First-principles data

MgAl2SiO6 (P-3m1), -1.5% biaxial strain in the (0001) plane
functional: PBEsol+D3(BJ)
hole conductivity effective mass (directional harmonic mean): 1.233 m₀
strain energy: 6.080 meV/atom
mean in-plane stress σ_∥ (positive = tensile): -6.790 GPa

TiZrSe₄, free-standing 2D crystal
functional: PBEsol
E_vac − E_F: 5.37 eV

Hf2Nb (P-3m1)
functional: SCAN
remark: doubtful: it includes the strain energy of another functional's geometry
formation energy from the elements: 0.16 eV/atom

ScVAs₂Br₂ (No. 6), +1.5% uniaxial strain parallel to [010]
functional: PET-OMAD-S+D3(BJ) (machine-learned potential)
volume per atom: 21.0 Å^3/atom

rock salt lanthanum arsenide, +1.5% uniaxial strain parallel to [110]
functional: r²SCAN
lowest optical phonon frequency at Γ (imaginary shown as negative): 113.3 cm-1

scandium aluminate (No. 155), at 2 GPa
functional: revPBE
remark: doubtful
CBM effective mass: 1.92 m₀

LiNbO3-type magnesium metasilicate
functional: PBE+D3(BJ)
calculated minimum direct energy gap: 5.216 eV
measured: MgSiO3 (enstatite, Pbca): band gap = 8.8 eV (300 K, normal-incidence specular reflectance)

Ag2InVO5 (P4mm)
functional: PBE
remark: doubtful
N(E) within ~0.2 eV of E_F: 0.207 states/eV per atom

L10 NiCu (P4/mmm)
functional: r²SCAN
mean Fermi velocity ⟨v_F⟩: 3.379 10⁵ m/s

Hf₂Si₃C₃Sn₂ (No. 160)
functional: LDA
density: 7.553 g/cc
mean NN distance: 2.162 Å
cell length a: 3.162 Å
lattice parameter c: 54.45 Å
first-shell ⟨d⟩ at the Hf site: 2.978 Å

2H-WS2 (P63/mmc)
functional: LDA
lowest optical phonon frequency at Γ (imaginary shown as negative): 31.40 cm-1

SnSi₂O₆ (No. 5)
functional: rigid-ion Morse (force field)
volume per atom: 14.8 Å^3/atom

Ag₄NBr (No. 215)
functional: revPBE
stiffness matrix element C11: 27.96 GPa
stiffness matrix element C12: 30.04 GPa
stiffness matrix element C44: 0.72 GPa

Ba₂Ni₂Cd (No. 15)
functional: PBE
formation energy from the elements: -0.05 eV/atom

TaAg (Cmmm)
functional: r²SCAN
volume per atom: 17.5 Å^3/atom

tetragonal CuMnAs
functional: LDA
magnetic moment per atom: 0.00 Bohr magnetons per atom

Zn2SSe (P3m1), +4.5% biaxial strain in the (0001) plane
functional: PET-OMat-S (machine-learned potential)
strain energy: 32.45 meV/atom
mean in-plane stress σ_∥ (positive = tensile): 4.897 GPa

Li₅PS₄Cl₂ (No. 38), -1.5% uniaxial strain parallel to [010]
functional: TPSS
hole conductivity effective mass (directional harmonic mean): 1.318 m₀

In₂GaAlSb₄ (No. 42)
functional: LAK
calculated VBM–CBM gap: 0.49 eV

hafnium nitride (No. 225), using the InN cell parameters
functional: PET-OMat-S (machine-learned potential)
G_VRH: 95.11 GPa
aggregate Young's modulus Y (VRH): 238.4 GPa
stiffness matrix element C11: 292.7 GPa
stiffness matrix element C12: 95.28 GPa
stiffness matrix element C44: 92.79 GPa
ν (Hill average): 0.253
measured: unstrained HfN (Fm-3m): Young's modulus = 420 GPa (ceramic, 298 K, stoichiometric, porosity unknown), C11 = 679 GPa (295 K, neutron scattering), C12 = 119 GPa (295 K, neutron scattering), C44 = 150 GPa (295 K, neutron scattering); unstrained HfN (cubic, Fm-3m): shear modulus = 202 GPa, Poisson's ratio = 0.25

Li₂TaNbO₆ (No. 148)
functional: HSE06
calculated minimum direct energy gap: 4.303 eV

Cd4SSeTe2 (P3m1), P3m1 order with 10% unlike pairs
functional: Stillinger-Weber (force field)
volume per atom: 29.9 Å^3/atom

AlInGa₂O₆ (No. 164)
functional: PBE
formation energy from the elements: -1.91 eV/atom

ScSb3Se4Te2 (R3m)
functional: MACE-MPA-0+D3(BJ) (machine-learned potential)
remark: without LO-TO splitting
ω_max(Γ): 254 cm-1